compound	symmetry	case	measured	functional	remark	result
monoclinic indium gallium aluminum nitride In2Ga2AlN5	Cm	Si(N) center (next to 2 Ga and 2 In), 1 in 25	-	RS-DDH	-	theoretical widest DOS gap near the Fermi level EF 1.168 eV; theoretical ε(lowest unoccupied) − ε(highest occupied) 1.168 eV; total spin moment per cell 1 μ_B; maximum site-projected spin moment 0.210 μ_B
monoclinic Sn2BiSbTe5	Cm	(010) surface, 12.4 Å film	-	HSE06	-	theoretical Eg 0.99 eV
monoclinic Ge2BiSbSe5	Cm	neutral Bi(Sb) center, 36-atom cell, from the pure elements	-	HSE06	doubtful: it includes the strain energy of another functional's geometry	formation enthalpy -0.33 eV
palmierite-type Sr3V2O8	-	-	a = 5.621, c = 20.1 Å (diffraction)	HSE06	-	theoretical density 4.438 g/cm3; average nearest-neighbor distance 1.878 Å; a-axis lattice constant 5.643 Å; lattice parameter c 20.06 Å; avg. distance from Sr to its 6 NNs 2.650 Å
hexagonal intermetallic Y5Ir3	P6_3/mcm	-	-	MVS	-	electronic density of states near the Fermi level (within about 0.4 eV) 0.693 states/eV per atom
tetragonal barium calcium titanium hydride BaCa2Ti2H14	I4/mmm	neutral V(H) center (4-fold site), 38-atom cell	-	DD-PBE0	-	theoretical widest DOS gap near the Fermi level EF 1.901 eV; theoretical ε(lowest unoccupied) − ε(highest occupied) 1.151 eV; total spin moment per cell 1 μ_B; maximum site-projected spin moment 0.238 μ_B
tetragonal intermetallic Pd5Cu4	I4/mmm	neutral Cu(Pd) center (next to 6 Cu and 6 Pd), 27-atom cell	-	r2SCAN	-	electronic density of states near the Fermi level (within about 0.4 eV) 0.785 states/eV per atom
PdTe2	P-3m1	Co substituting for Pd, 1 in 9	-	PET-OMat-S (machine-learned potential)	-	substitution energy E_sub 0.45 eV
orthorhombic hafnium ruthenium silicide HfRuSi	Pnma	(100) surface, 9.5 Å film	-	r²SCAN+D3(BJ)-ATM	-	theoretical Eg 0.00 eV
trirutile MgBi2O6	-	(001) surface, 14.7 Å film	-	r2SCAN	-	E_vac − E_CBM 6.42 eV
AgTaO3	P4/mbm	-	AgTaO3 (R3c): volume 12.10 Å³/atom (diffraction)	r2SCAN	-	cell volume per atom 12.2 Å³ per atom
monoclinic strontium platinum phosphide SrPt3P	C2/m	Ba(Sr) center, 1 in 6	-	rev-vdW-DF2	-	substitution energy E_sub 0.42 eV
tetragonal intermetallic LaCu2GaSn	P4/nmm	(100) surface, 10.9 Å film	-	PBEsol+D3(BJ)	-	electronic density of states near the Fermi level (within about 0.2 eV) 0.647 states/eV per atom
orthorhombic intermetallic VCo5	Cmmm	-	-	vdW-DF-cx	doubtful	net spin moment 0.61 Bohr magnetons per atom
BeCd4Te5	Imm2	(100) surface, 4.4 Å film	-	HSE06	-	theoretical Eg 2.94 eV
trigonal zirconium cobalt phosphide ZrCo2P2	P-3m1	(11-20) surface, 3.6 Å film	-	PBEsol	-	theoretical Eg 0.00 eV
cubic copper nickel telluride Cu3NiTe4	P-43m	Bi(Te) center, 1 in 16	-	PET-OMat-S (machine-learned potential)	-	substitution energy E_sub 0.77 eV
tetragonal intermetallic TiMoAl6	P4/mmm	Hg(Al) center (next to 8 Al and 4 Ti), 1 in 24	-	r2SCAN	-	electronic density of states near the Fermi level (within about 0.4 eV) 0.305 states/eV per atom
Ag2ZnSiS4	Pc	Sb substituting for Si, 1 in 4	-	HSE06	-	a-axis lattice constant 6.502 Å; lattice parameter b 6.713 Å; lattice parameter c 10.23 Å; ⟨d⟩ from the doped site to its 4 NNs 2.481 Å; atomic volume change ΔΩ/Ω0 3.131 %
Sc4RuRh2Sn	R-3m	-	-	r2SCAN	-	a-axis lattice constant 4.632 Å; lattice parameter c 23.16 Å
La2Ir2Ni	Immm	-	-	PBEsol	-	softest optical mode frequency at q = 0 (negative if unstable) 62.80 cm-1
orthorhombic yttrium scandium indium nitride Y2Sc3In3N8	Cmm2	neutral V(Sc) center (site 1 of 2), 32-atom cell, from the pure elements	-	HSE06	doubtful: it includes the strain energy of another functional's geometry	formation enthalpy 9.88 eV
hexagonal intermetallic MgPdGa	P-6m2	neutral Ga(Pd) center, 36-atom cell	-	PBEsol	-	electronic density of states near the Fermi level (within about 0.4 eV) 0.325 states/eV per atom
tetragonal V5B2P	I4/mcm	neutral Vac(P) center, 32-atom cell, from the pure elements	-	HSE06	doubtful: it includes the strain energy of another functional's geometry	formation enthalpy 6.68 eV
monoclinic In2GaAs2Sb	C2/m	-	-	PBEsol	-	electronic density of states near the Fermi level (within about 0.4 eV) 0.482 states/eV per atom
beta-OsP4	P-1	(001) surface, 4.7 Å film	bulk OsP4 (h, triclinic, P-1): band gap 0.6 eV (powder, 450 to 500 K, thermal gap, twice the resistivity activation energy, resistivity vs temperature)	HSE06	-	theoretical Eg 0.00 eV
triclinic intermetallic Mg3In2Sn3	P-1	Ga(In) center, 1 in 8	-	PBEsol	-	a-axis lattice constant 4.240 Å; lattice parameter b 4.579 Å; lattice parameter c 10.17 Å; ⟨d⟩ from the doped site to its 12 NNs 3.196 Å; atomic volume change ΔΩ/Ω0 -0.991 %
ZrSi2-type HfGe2	-	(100) surface, 5.7 Å film	-	r2SCAN	doubtful: the cell's symmetry or starting geometry may have kept it from a lower structure	slab thickness d between the centres of the outermost atoms 3.860 Å
orthorhombic platinum tin telluride PtSnTe	Pca2_1	(100) surface, 6.5 Å film	-	r2SCAN	-	specific surface energy 0.74 J/m²
tetragonal BiOCl	P4/nmm	neutral V(O) center, 24-atom cell, from the pure elements	-	rev-vdW-DF2	-	formation enthalpy 4.07 eV
LaBSiO5	P31	neutral Cu interstitial, 24-atom cell	-	r2SCAN	doubtful: the result may have an error that comes from the set-up or the analysis	maximum site-projected spin moment 0.089 μ_B
tetragonal intermetallic La4PdZn	P4/mcc	-	-	r2SCAN	-	electronic density of states near the Fermi level (within about 0.4 eV) 1.201 states/eV per atom